DFT results

When RuPd2Ni3GeSi2 (Amm2) is calculated with PET-OMat-S (machine-learned potential), the volume is 13 Å³ per atom. When Hf2RhAu3 (P4mm) is calculated with PBEsol, the volume is 17 Å³ per atom. When ordered Cd0.4Zn0.6S0.2Te0.8 (R3m) is calculated with HSE06, the volume is 30 Å³ per atom. We ran PET-MAD-S 1.6 (machine-learned potential) on Hf4C3N (P4/mmm) and found that its volume is 12 Å³ per atom. We ran r2SCAN on LaNi9In2 (P4/mbm) and found that its volume is 14 Å³ per atom. We ran PET-OMat-S (machine-learned potential) on BeNaAgSiSe4 (I-4) and found that its volume is 24 Å³ per atom. When Sr8SnPbO12 (R-3) is calculated with PBEsol, the volume is 16 Å³ per atom. We ran r2SCAN on Ti2B (C2/m) and found that its volume is 13 Å³ per atom. We ran PBEsol on Ca6CuPdGa6Sn4 (P-62m) and found that its volume is 22 Å³ per atom. When Na (Im-3m) is calculated with PBEsol, the volume is 36 Å³ per atom. Experiment gives Na (Im-3m) a volume of 37.98 Å³/atom (78 K, diffraction). When Nb2WMo4 (Fmm2) is calculated with r2SCAN, the volume is 16 Å³ per atom. We ran r2SCAN on ordered Hf0.5Ti2.5Si2 (P4/m) and found that its volume is 16 Å³ per atom. We ran PET-MAD-S 1.6 (machine-learned potential) on ZnCd5Se3S3 (Pm) and found that its volume is 26 Å³ per atom. We ran r2SCAN on A15 Mo3Pt and found that its volume is 16 Å³ per atom. Measurements on Mo3Pt (Pm-3n) find a volume of 15.50 Å³/atom (diffraction). When ordered Cd0.75Mg0.25S (Cm) is calculated with PET-OMat-S (machine-learned potential), the volume is 25 Å³ per atom. We ran r2SCAN+SOC on Lu2Au2In (P4/mbm) and found that its volume is 22 Å³ per atom.